r2SCAN+rVV10 gives AlLa3Te6 [Cmc21] a net magnetic moment μ of 0.0 μB/atom.
r²SCAN gives GaCo4Fe7(010) surface [Cmmm] a vacuum work function of 4.8 eV.
r2SCAN+rVV10 gives NbFeSe3 [P21/m] a V/N of 22 Å3/atom.
r²SCAN predicts that chalcopyrite zinc silicon arsenide has an E_f of -0.3 eV atom⁻¹. When it is measured, the formation enthalpy is -92.9 kJ/mol.
GGA-PBEsol gives Zn9Cu2Y [I41/amd] an average energy of a set of vacancies of 1.33 eV.
r²SCAN predicts that the Zn_i defect in Pt13B2 [P-1] has an insertion voltage V_ins (one Zn atom added) of -0.49 V, an effective volume of one added zinc atom of 1.1 Å^3 and a Zn-induced change in net cell magnetic moment (one atom added) of 0.00 μ_B.
r²SCAN predicts that PdBi2O4 [P4/ncc] has an optical dielectric constant calculated with r2SCAN of 6.57.
r²SCAN predicts that TaHf4Ca23O32 [Cmmm] has a bulk modulus K of 110 GPa.
r²SCAN gives RuCa2Si2 [Immm] a density of 3.93 g/cm³, an energy relative to the most stable decomposition products of 115 meV atom⁻¹, a cohesive energy (E_coh) of 4.52 eV atom⁻¹ and a total density of states (TDOS) at E_F of 0.54 per eV per atom.
HSE gives VAgTeO6 [P-31c] a calculated smallest direct gap of 1.36 eV and a calculated band gap with SOC of 1.08 eV.
r²SCAN predicts that Ru2Hg2O7 pyrochlore has a V/N of 12 Å3/atom. As measured, Ru2Hg2O7 (Fd-3m) has a volume of 12.06 Å³/atom (293 K, diffraction).
HSE predicts that V2YRb3O8 [P-3m1] has a calculated bandgap of 5.0 eV.